Calculated properties

formula	symmetry	system	measured	functional	remark	volume [Å³/atom]
ordered PtS$_{0.6}$Se$_{1.2}$Te$_{0.2}$	P3m1, #156	-	-	r²SCAN+D3(BJ)	-	20.4
ordered BaIn$_{2.5}$Al$_{1.5}$	P-4m2, #115	at a pressure of 1 GPa	-	PET-MAD-S 1.6 (machine-learned potential)	-	26.9
RbBaTeF	P4/nmm	-	-	PET-MAD-S 1.6+D3(BJ) (machine-learned potential)	-	31.8
cubic ZrO$_2$	-	-	volume 11.34 Å³/atom (diffraction)	GGA-PBEsol	-	10.8
BiPOS$_2$	P4/nmm, #129	at a pressure of 1 GPa	-	DFT-LDA	-	17.3
La$_2$TiZnSb$_2$O$_2$	P-4m2, #115	-	-	vdW-DF-cx	-	21.0
C$_{12}$H$_{12}$N$_2$Te$_2$	P-1, #2	at a pressure of 1 GPa	C12H12N2Te2 (P-1) at ambient pressure: volume 11.63 Å³/atom (93 K, diffraction)	PET-OMAD-S+D3(BJ) (machine-learned potential)	-	9.9
TaMnPd$_6$	P4/mmm, #123	at a pressure of 10 GPa	-	GGA-PBEsol	-	14.0
U$_2$CoS$_5$	C2/c, #15	(001) in-plane biaxial strain of +1.5%	-	PET-OMat-S (machine-learned potential)	-	19.0
CaPdAl$_2$Ge	I4mm, #107	-	-	HISS	-	18.9
Nb$_2$WVO$_8$	Cmmm, #65	-	-	r²SCAN	not the ground state	11.3
ordered Au$_2$Sn$_{0.5}$Ge$_{0.5}$Sb	Cmmm, #65	-	-	PET-MAD-S 1.6 (machine-learned potential)	-	22.3
MoCoGaC	P6$_3$mc, #186	-	-	GGA-PBEsol	-	11.6
AlMo	I41/amd	-	-	EAM (force field)	-	17.1
CaHfSiO$_5$	C2/c, #15	-	-	GGA-PBEsol	-	12.6
C$_{14}$H$_8$ClNO$_2$	P2$_1$2$_1$2$_1$, #19	-	volume 10.99 Å³/atom (294 K, diffraction)	rVV10	-	10.3
C6H6IP	P21/m	at 2 GPa	-	HSE06+D3	-	11.6
C8H18As2O4	C2/m	at 1 GPa	-	PET-MAD-S 1.6+D3(BJ) (machine-learned potential)	-	9.7
N	P63/mmc	-2% biaxial strain in the (0001) plane	-	DFT-LDA	-	17.1
Nb$_8$Ga	I4/mmm, #139	-	-	r²SCAN+SOC	-	17.7
TiIrGe	P-6m2, #187	-	-	PET-OMat-S (machine-learned potential)	-	15.3
Pt$_7$Ag	Fm-3m, #225	-	-	HSE	-	15.3
PbCdSTe	R3m	at 1 GPa	-	PET-MAD-S 1.6 (machine-learned potential)	-	26.8
WIr$_2$Ga	P4/mmm, #123	-	-	r²SCAN	-	14.4